Simulation summary

Task: estimate the optB88-vdW result for PtS2 in P-3m1 (remark: doubtful: it relaxed to a cell whose proportions differ from the given one's by over 8%).
Answer: volume 19.0 Å³/atom
In the lab, it shows a volume of 18.26 Å³/atom (diffraction).